First-principles data

Task: estimate the SevenNet-0 (machine-learned potential) result for CrMoN2 (chromium molybdenum nitride) (space group P3m1).
Answer: formation energy -0.42 eV per atom

Task: estimate the PET-OMat-S (machine-learned potential) result for the Mo-Ru-Al compound MoRu2Al (space group Fm-3m) (P = 6 GPa).
Answer: volume 13.9 Å³ per atom

Q: What does MACE-MPA-0+D3(BJ) (machine-learned potential) give for ordered AlAs0.5Sb0.5 (space group R3m) (+1.6% biaxial strain parallel to (10-10)) (remark: without LO-TO splitting)?
A: The highest zone-center phonon frequency is 338 cm⁻¹.

Task: estimate the GGA-PBEsol result for ordered Al0.25In0.25Ga0.5As (space group P-4m2) (-0.75% uniaxial deformation along [110]).
Answer: lattice constant a 4.080 Å, lattice constant c 23.20 Å, density 4.995 g/cm³, mean distance to the nearest neighbour 2.486 Å, shortest distance from As to its first shell of neighbours 2.469 Å and longest distance from As to its first shell of neighbours 2.598 Å

Q: What does GGA-PBEsol give for rock-salt aluminum nitride (P = 10 GPa)?
A: The shear modulus (Hill average) is 254.4 GPa, the Young's modulus (Hill average) is 596.9 GPa and the enthalpy relative to the wurtzite structure is -32.06 meV/atom.
In the lab, AlN (P63mc) at ambient pressure shows a shear modulus of 131 GPa and a Young's modulus of 350 GPa (typical value).

Task: estimate the CHGNet 0.3.0 (machine-learned potential) result for tantalum nitride (space group P63mc) (P = 8 GPa) (remark: doubtful: it relaxed to a cell whose proportions differ from the given one's by over 8%; without LO-TO splitting).
Answer: highest zone-center phonon frequency 386 cm⁻¹

Q: What does GGA-PBE give for Ag2CoSnO4 (silver cobalt tin oxide) (space group C2/m) ((010)-layered antiferromagnetic order)?
A: The net magnetic moment is 0.00 μB per atom.

Q: What does r²SCAN give for ordered Hf0.25Zr0.25Ti0.5O2 (space group Cm)?
A: The lattice constant a is 12.70 Å, the lattice constant b is 3.870 Å, the lattice constant c is 6.778 Å, the density is 5.144 g/cm³, the mean distance to the nearest neighbour is 1.908 Å and the β of the conventional cell is 107.0 °.

Q: What does GGA-PBEsol give for CuCNSe (space group R3m) (at the lattice parameters of CuCNS)?
A: The calculated band gap is 1.62 eV.

Q: What does PET-OMat-S (machine-learned potential) give for cubic germanium selenide (P = 2 GPa)?
A: The volume is 21.9 Å³ per atom.
Experiment gives GeSe (Pnma) at ambient pressure a volume of 22.91 Å³/atom (diffraction).

Task: estimate the GGA-PBE result for Co3NiSi8 (cobalt nickel silicide) (space group C2/m).
Answer: volume 13.0 Å³ per atom

Task: estimate the GGA-PBEsol result for rhombohedral BiAlO3 (space group R3c).
Answer: lattice constant a 5.374 Å, lattice constant c 13.30 Å, density 8.507 g/cm³ and mean distance to the nearest neighbour 1.974 Å
As measured, BiAlO3 (R3c) has a = 5.375, c = 13.391 Å (powder) and a density of 8.201 g/cm³ (perovskite, from unit-cell volume).

Q: What does r²SCAN give for Cr (space group Im-3m) (remark: doubtful)?
A: The density of states within about 0.2 eV of the Fermi level is 0.600 states/eV per atom, the mean Fermi velocity is 5.663 10⁵ m/s, the shear modulus (Hill average) is 141.7 GPa, the Young's modulus (Hill average) is 363.6 GPa, the elastic constant C11 is 543.3 GPa and the elastic constant C12 is 147.5 GPa.
In experiments on it, the shear modulus is 115 GPa (bcc, polycrystal), the Young's modulus is 279 GPa (300 K, bulk), the C11 is 350 GPa (bcc, single crystal, 298 K) and the C12 is 67.8 GPa (single crystal, 293 K).

Q: What does GGA-PBEsol give for Sr2NaO6Cl (space group Fm-3m) (remark: without LO-TO splitting)?
A: The highest zone-center phonon frequency is 695 cm⁻¹.

Q: What does r²SCAN give for TiGeO4 (space group F-43m) (remark: without LO-TO splitting)?
A: The highest zone-center phonon frequency is 1042 cm⁻¹.

Q: What does GGA-PBE give for Ti3W3ZrHfSi8 (space group Pmm2) (under biaxial strain of +2.4% in the (001) plane, other dimensions fixed)?
A: The calculated band gap is 0.00 eV.

Task: estimate the GGA-PBE result for ordered Cd0.5Zn0.5Se0.5S0.5 (space group Pmm2) (-1% biaxial strain parallel to (001)).
Answer: lowest optical phonon at the zone centre (negative if imaginary) 60.02 cm⁻¹

Q: What does PBE0 give for ordered PbTe0.5S0.5 (space group R-3m)?
A: The calculated band gap is 1.62 eV.

Task: estimate the GGA-PBEsol result for Ga2CO (space group P3m1) (-1.5% uniaxial deformation along [11-20]).
Answer: volume 12.3 Å³ per atom

Task: estimate the SevenNet-0 (machine-learned potential) result for ordered CdS0.8Te0.2 (space group R3m) (-1.5% uniaxial deformation along [0001]).
Answer: volume 27.9 Å³ per atom

Q: What does HSEsol give for Ru4GeSi3 (space group R3) (+3% biaxial strain in the (11-20) plane) (remark: doubtful: the step to a band edge, which was taken from another method's bands, may not hold here)?
A: The calculated smallest direct gap is 0.492 eV.

Q: What does r²SCAN give for Nb4AlN5 (niobium aluminum nitride) (space group C2/m) (-3% biaxial strain parallel to (100))?
A: The density of states within about 0.2 eV of the Fermi level is 0.316 states/eV per atom and the mean in-plane stress, positive in tension is -8.952 GPa.

Q: What does r2SCAN+rVV10 give for PtS2 (space group P-3m1) (remark: doubtful: it relaxed to a cell whose proportions differ from the given one's by over 8%)?
A: The volume is 18.7 Å³ per atom.
In experiments on PtS2 (P-3m1), the volume is 18.26 Å³/atom (diffraction).

Task: estimate the LDA result for Hf4Ni7Ge6 (hafnium nickel germanide) (space group Im-3m).
Answer: density of states within about 0.4 eV of the Fermi level 0.737 states/eV per atom